Simulation summary

Calculations on Nb2Ti2CN2 (Imm2) with GGA-PBEsol (remark: without LO-TO splitting) yield a highest zone-center phonon frequency of 731 cm-1. With GGA-PBEsol, we obtain for TaTiNbAu (P4mm) (remark: without LO-TO splitting) a highest zone-center phonon frequency of 259 cm-1. Experiment gives unstrained GaSe0.5S0.5 (alloy, layered hexagonal, P63/mmc) a highest zone-centre phonon of 340 cm⁻¹ (Raman spectroscopy). Calculations on Ga2SeS (R3m) (under uniaxial strain of +1% in the [1-100] direction) with HSE06+D3(BJ) (remark: without LO-TO splitting) yield a highest zone-center phonon frequency of 356 cm-1. With r²SCAN, we obtain for Mg3Y2La (P4/mmm) (on the lattice of Mg3Y2Sc) (remark: without LO-TO splitting) a highest zone-center phonon frequency of 250 cm-1. With MACE-MPA-0 (machine-learned potential), we obtain for CaAg2 (Imma) (-3% biaxial strain in the (010) plane) (remark: without LO-TO splitting) a highest zone-center phonon frequency of 165 cm-1. Measurements on BaO (Fm-3m) find a highest zone-centre phonon of 146 cm⁻¹ (infrared TO mode). With r²SCAN, we obtain for BaO (P6_3/m) (remark: without LO-TO splitting) a highest zone-center phonon frequency of 406 cm-1. With r2SCAN+D3(BJ)-ATM, we obtain for Ca2CdWO6 (R3) (remark: without LO-TO splitting) a highest zone-center phonon frequency of 811 cm-1. Calculations on Na2Ga2O2SSe (Pm) with GGA-PBEsol (remark: without LO-TO splitting) yield a highest zone-center phonon frequency of 686 cm-1. With GGA-PBEsol, we obtain for PdIn (P6_3/mmc) (keeping the AuIn lattice) (remark: without LO-TO splitting) a highest zone-center phonon frequency of 173 cm-1. With r2SCAN+D4, we obtain for Cs2SrCdCl6 (Fm-3m) (+1.6% biaxial strain in the (110) plane, other dimensions held) (remark: without LO-TO splitting) a highest zone-center phonon frequency of 273 cm-1. With GGA-PBEsol, we obtain for NaRhGa (P4/nmm) (remark: without LO-TO splitting) a highest zone-center phonon frequency of 269 cm-1. Calculations on Ca3PbO5 (P-43m) with BEEF-vdW (remark: without LO-TO splitting) yield a highest zone-center phonon frequency of 534 cm-1. With GGA-PBEsol, we obtain for CuGaAl (F-43m) (remark: without LO-TO splitting) a highest zone-center phonon frequency of 266 cm-1. Calculations on Pt6AuAs (Fm-3m) (keeping the Pt6AuSb lattice) with HSE (remark: without LO-TO splitting) yield a highest zone-center phonon frequency of 179 cm-1. With GGA-PBEsol, we obtain for BeGaAlSe4 (I-4) (biaxially strained by -1.6% in the (001) plane) (remark: without LO-TO splitting) a highest zone-center phonon frequency of 492 cm-1. Calculations on ZrPdNiSi2 (I-4m2) with GGA-PBEsol (remark: without LO-TO splitting) yield a highest zone-center phonon frequency of 521 cm-1.